Computed values

Crystal	Space group	Theory	Calculated Eg [eV]	experimental value
monoclinic PtTeI2	P21/m	DSH	1.1	-
InAlP2	P3m1	QSGW	2.4	In0.5Al0.5P (zincblende random alloy, F-43m): smallest direct gap 2.6 eV (film, low-temperature optical absorption)
orthorhombic Be2AsN3	Cmc21	HSE06	5.0	-
tetragonal ordered CeMnSi0.25Ge0.75	I4mm	optB88-vdW	0.0	-